| Formula | Symmetry | System | Theory | Remark | Result | experiment |
|---|---|---|---|---|---|---|
| (010) AlGaLi2O4 surface | C2/m | 5.7 Å film | revPBE+D3(BJ) | - | surface energy 2.36 J/m2 | - |
| Mg4SeTe3 | Cm | neutral Se vacancy, 32-atom cell | HSE06@PBE | - | theoretical gap between filled and empty levels 1.824 eV | - |
| Bi3Sb3Se4Te5 | Cm | atomically thin sheet, 2 layers | optB88-vdW | doubtful | electron affinity 4.58 eV | - |
| TiO2 | P3121 | (10-11) surface, 3.9 Å film | LDA | - | ionization potential 7.61 eV | TiO2 (anatase, I41/amd): ionisation energy 7.3 eV (valence band maximum relative to vacuum) |
| O8Ru3W | Pmmm | neutral V_Ru (site 1 of 3), 24-atom cell, from the pure elements | r2SCAN | - | formation energy 3.53 eV | - |
| (010) ordered AlAs0.5P0.5 surface | Pmc21 | 20.4 Å film | HSE06@PBE | - | theoretical smallest direct gap 2.342 eV | - |
| CFe4 | Pm-3m | O_C, 25% O | WC | - | density of states within about 0.4 eV of the Fermi level 0.987 states/eV per atom; spin polarisation near the Fermi level -35.46 %; net spin moment of the cell 32.36 μB; largest spin moment on one atom 2.559 μB | - |
| GeSiCSn | R3m | (11-20) surface, 5.7 Å film | PBEsol | doubtful: it includes the strain energy of another functional's geometry | surface energy 1.22 J/m2 | - |
| Y2C2IBr | - | Te substituting for Br in a sheet, 1 in 4 | PBE | doubtful | work function 5.11 eV | - |
| Ir2PdPtSi4 | Pm | - | LAK | - | density of states within about 0.4 eV of the Fermi level 0.152 states/eV per atom | - |
| Ga2InSb3 | I-4m2 | - | PBEsol | - | lattice constant a 4.421 Å; lattice constant c 18.75 Å | - |
| ilmenite potassium metaantimonate | - | - | PBEsol | - | density 4.483 g/cm³; mean distance to the nearest neighbour 2.125 Å; lattice constant a 5.419 Å; lattice constant c 18.25 Å; mean distance from K to its 6 nearest neighbours 2.728 Å | a = 5.361, c = 18.211 Å (diffraction) |
| (100) B19 PtTi surface | - | 4.6 Å film | PBE | - | surface energy 1.73 J/m2 | - |
| ordered Mg0.5Zn0.5O | R-3m | Al_Zn, 1 in 8 | LDA | doubtful: it includes the strain energy of another functional's geometry | substitution energy -1.71 eV | - |
| PtS4Sn | P2/m | - | LDA | doubtful: it includes the strain energy of another functional's geometry | formation energy -0.54 eV/atom | - |
| (100) Co3Ni2Si10 surface | C2/m | 10.8 Å film | r2SCAN | - | theoretical band gap 0.00 eV | - |